First-principles data

| Compound | Symmetry | lab value | Method | Result |
|---|---|---|---|---|
| mullite-type Fe₄Bi₂O₉ | - | volume = 13.43 Å³/atom (diffraction) | RPBE | mean atomic volume 15 Å3/atom |
| Mn5Si3-type Y₅Si₃ | - | - | vdW-DF3-opt2 | mean atomic volume 24 Å3/atom |
| monoclinic Li₂SO₄·H₂O | P2₁, No. 4 | formation enthalpy = -414.2 kcal/mol for Li2SO4(H2O) (298 K) | DFT-r2SCAN | E_form -1.7 eV per atom |
| CsOs2O6 | Fd-3m | - | DFT-PBE | spin contribution to the Os magnetic moment 0.00 μB |